Computed values

ZnAlSbTe (R3m) (+1% uniaxial strain along [1-100]) was studied in LAK, where its calculated smallest direct gap equals 1.794 eV.

B2NP (P-4m2) was studied in rev-vdW-DF2, where its calculated smallest direct gap equals 0.511 eV.

Within GW (G0W0 from r2SCAN), CsRb5Au2Br4 (C2/m) (-1% biaxial strain in the (001) plane) is found to have a calculated smallest direct gap of 5.516 eV.

calcite CaCO3 (R-3c) (at 16 GPa) was studied in hybrid DFT (HSE06), where its calculated smallest direct gap equals 7.430 eV.

CsLiOsO4 (I-4) was studied in DFT (r2SCAN), where its calculated smallest direct gap equals 1.251 eV.

ordered Cd0.2Zn0.8S0.8Se0.2 (Imm2) was studied in HISS+SOC, where its calculated smallest direct gap equals 3.070 eV.

GaAl2NP2 (P3m1) was studied in DFT (LDA) (remark: doubtful: the gap is so narrow that the bands may be crossed or inverted), where its calculated smallest direct gap equals 0.074 eV.

BaSrAsI (R3m) (+1.6% biaxial strain in the (11-20) plane) was studied in vdW-DF2, where its calculated smallest direct gap equals 1.419 eV.

Within hybrid DFT (HSE06), ordered Mg0.75Hg0.25S (P-43m) (at 4 GPa) is found to have a calculated smallest direct gap of 3.201 eV.

ordered In0.5Ga0.5S (R3m) (+1% uniaxial strain along [0001]) was studied in HSE06+D3(BJ), where its calculated smallest direct gap equals 2.053 eV, its energy relative to the unstrained cell equals 0.300 meV/atom and its uniaxial stress, positive in tension equals 0.405 GPa.

Within PBE0, Ca3GeF2 (Cmcm) (on the lattice of Ca3SnF2) is found to have a calculated smallest direct gap of 1.698 eV.

Within vdW-DF2, ordered Cd0.2Zn0.8Se (R3m) (-0.75% biaxial strain in the (0001) plane) is found to have a calculated smallest direct gap of 0.331 eV. Experiment gives Cd0.2Zn0.8Se (alloy, zincblende, F-43m) a band gap of 2.37 eV (film, 300 K, spectroscopic ellipsometry).